Measurements on V3Ir (Pm-3n) find a = 4.788 Å (experimental value quoted from ICSD 104591). Calculations on A15 V$_3$Ir (Pm-3n, no. 223) with LDA yield a lattice constant a of 4.691 Å.
With RPBE, we obtain for chalcopyrite ZnSnAs$_2$ a bulk modulus of 48 GPa.
As measured, CoTiO3 (R-3) has a = 5.066, c = 13.918 Å (ilmenite type, 298 K, X-ray diffraction). With PBE+D3, we obtain for ilmenite-type CoTiO$_3$ (remark: D3 may have made this false) a lattice constant a of 5.033 Å and a lattice constant c of 13.873 Å.
Experimentally, BiNbO4 (Pnna) has a = 5.683, b = 11.717, c = 4.985 Å (diffraction, on the paper's own axes). Calculations on orthorhombic BiNbO$_4$ with r²SCAN yield a lattice constant a of 5.710 Å, a lattice constant b of 11.728 Å and a lattice constant c of 5.016 Å.